First-principles data

- CoNi2Ag3In6 in Pm, No. 6: PBEsol density of states within about 0.4 eV of the Fermi energy 0.482 states/eV per atom
- Ti2Co3Si in P63/mmc, No. 194: PBEsol density of states within about 0.4 eV of the Fermi energy 1.069 states/eV per atom, Voigt–Reuss–Hill shear modulus 98.48 GPa, Hill-averaged Young's modulus 257.4 GPa, c11 414.7 GPa, c12 114.4 GPa, c13 134.9 GPa
- BeHgGe2As4 in Fmm2, No. 42: PBEsol density of states within about 0.4 eV of the Fermi energy 0.114 states/eV per atom
- V2Pt2Se5Te3 in P3m1, No. 156: rVV10+SOC (remark: doubtful: the average over energy may be far from the value at the Fermi level itself, and can even change the other way) density of states within about 0.4 eV of the Fermi energy 0.600 states/eV per atom
- MnCo2Pt8 in C2/m, No. 12: r2SCAN density of states within about 0.4 eV of the Fermi energy 0.798 states/eV per atom, spin polarization ratio near the Fermi energy -17.33 %, largest local spin magnetic moment μ_spin 3.977 Bohr magnetons
- Ti3Co13 in P-6m2, No. 187, at 8 GPa: PBEsol density of states within about 0.4 eV of the Fermi energy 1.158 states/eV per atom, spin polarization ratio near the Fermi energy -30.88 %, largest local spin magnetic moment μ_spin 1.467 Bohr magnetons
- TiZn7 in Fm-3m, No. 225: r2SCAN density of states within about 0.4 eV of the Fermi energy 0.519 states/eV per atom
- Ag2Zn5Al in Pbam: PBEsol density of states within about 0.4 eV of the Fermi energy 0.276 states/eV per atom, relative energy vs. the I4/mmm polymorph -3.21 meV/atom
- MgCdCu3Sn in P63mc, on the lattice of MgCdCu3Ga: HSE06 density of states within about 0.4 eV of the Fermi energy 0.205 states/eV per atom
- Ti5MoFe6 in Immm, +3.6% uniaxial strain along [100], other dimensions held: r2SCAN (remark: doubtful) density of states within about 0.4 eV of the Fermi energy 0.668 states/eV per atom, spin polarization ratio near the Fermi energy 32.66 %, largest local spin magnetic moment μ_spin 1.369 Bohr magnetons
- Ni2Mo3O8 in P63mc, No. 186, +2% biaxial strain in the (0001) plane, other dimensions held: PBEsol (remark: doubtful: this method may have relaxed the cell to another structure than the given one) density of states within about 0.4 eV of the Fermi energy 0.423 states/eV per atom, spin polarization ratio near the Fermi energy -38.99 %, largest local spin magnetic moment μ_spin 1.469 Bohr magnetons, E_strained − E_unstrained 12.17 meV/atom, mean biaxial stress (tension positive) 8.908 GPa [experimental value: unstrained Ni2Mo3O8 (hexagonal, polar honeycomb M2Mo3O8 type, P63mc): ordered moment = 1.1 μB (single crystal, for Ni, 2 K, single-crystal neutron diffraction)]
- Cr4ZrSe8 in P-3m1: PBEsol+SOC density of states within about 0.4 eV of the Fermi energy 0.430 states/eV per atom, largest local spin magnetic moment μ_spin 2.741 Bohr magnetons, largest orbital moment magnitude on any atom 0.009 Bohr magnetons
- CrWNi10 in Cm, No. 8: PBEsol density of states within about 0.4 eV of the Fermi energy 1.448 states/eV per atom, spin polarization ratio near the Fermi energy -6.19 %, largest local spin magnetic moment μ_spin 0.687 Bohr magnetons
- EuNi4Sb2 in P42/mnm: HSE06 density of states within about 0.4 eV of the Fermi energy 0.453 states/eV per atom, spin polarization ratio near the Fermi energy -21.14 %, largest local spin magnetic moment μ_spin 6.934 Bohr magnetons
- Ta3In2Te6 in R32, No. 155: r2SCAN density of states within about 0.4 eV of the Fermi energy 0.398 states/eV per atom
- Ba6NiAu in P-31c, No. 163, on the lattice of Ba6NiCu: PBEsol density of states within about 0.4 eV of the Fermi energy 0.917 states/eV per atom, Voigt–Reuss–Hill shear modulus 8.42 GPa, Hill-averaged Young's modulus 21.27 GPa, c11 25.95 GPa, c12 9.32 GPa, c13 8.67 GPa
- Hf2Sn3Te10 in P-3m1, No. 164: r²SCAN+D3(BJ) density of states within about 0.4 eV of the Fermi energy 0.290 states/eV per atom
- Ni4AgSe8 in F-43m, +1.6% uniaxial strain along [111]: HSE06 density of states within about 0.4 eV of the Fermi energy 0.416 states/eV per atom, E_strained − E_unstrained 1.207 meV/atom, uniaxial stress σ (positive in tension) 1.210 GPa
- Ga8N4As3Sb in P3m1, No. 156: PBEsol density of states within about 0.4 eV of the Fermi energy 0.202 states/eV per atom
- W2Re3S6Se4 in Cm, No. 8: LAK density of states within about 0.4 eV of the Fermi energy 0.309 states/eV per atom
- Hg6Se5Te in P-3m1, No. 164, on the lattice of Sn6Se5Te: vdW-DF-C09 (remark: doubtful) density of states within about 0.4 eV of the Fermi energy 0.450 states/eV per atom
- TiMo3Se2Te6 in P3m1, on the lattice of ZrMo3Se2Te6: vdW-DF2 density of states within about 0.4 eV of the Fermi energy 0.358 states/eV per atom
- Ti6Fe2Co3Ir in I4mm: rev-vdW-DF2 density of states within about 0.4 eV of the Fermi energy 0.952 states/eV per atom, spin polarization ratio near the Fermi energy 18.39 %, largest local spin magnetic moment μ_spin 0.983 Bohr magnetons
- Ag12In3Bi in Im-3m: TM density of states within about 0.4 eV of the Fermi energy 0.311 states/eV per atom
- TaNbVWTe8 in Cm, No. 8, +4.5% biaxial strain in the (100) plane, other dimensions held: r2SCAN density of states within about 0.4 eV of the Fermi energy 0.424 states/eV per atom, spin polarization ratio near the Fermi energy 2.28 %, largest local spin magnetic moment μ_spin 1.863 Bohr magnetons
- Ti3TaCo4Al4 in Pmm2, No. 25, +1% biaxial strain in the (001) plane, other dimensions held: PBEsol density of states within about 0.4 eV of the Fermi energy 1.037 states/eV per atom, E_strained − E_unstrained 3.029 meV/atom, mean biaxial stress (tension positive) 3.403 GPa
- ZrSn3S5Te3 in P3m1, No. 156, at 1.5 GPa: r²SCAN+D3(BJ) density of states within about 0.4 eV of the Fermi energy 0.216 states/eV per atom
- ScSb2 in P4/nmm, No. 129, on the lattice of USb2: HSE06 density of states within about 0.4 eV of the Fermi energy 0.592 states/eV per atom
- Pt4Ni3 in R3, no spin: r2SCAN density of states within about 0.4 eV of the Fermi energy 1.804 states/eV per atom, E − E(FM start) 166.8 meV per Ni atom
- LaMoO4 in C2/c, No. 15: r2SCAN density of states within about 0.4 eV of the Fermi energy 0.208 states/eV per atom, spin polarization ratio near the Fermi energy 97.04 %, largest local spin magnetic moment μ_spin 0.791 Bohr magnetons
- Ag12In3Sn in P4/mmm: HSEsol density of states within about 0.4 eV of the Fermi energy 0.249 states/eV per atom
- FeBiO4 in I41/a, No. 88, at 3 GPa: r2SCAN density of states within about 0.4 eV of the Fermi energy 0.237 states/eV per atom, spin polarization ratio near the Fermi energy 54.13 %, largest local spin magnetic moment μ_spin 2.723 Bohr magnetons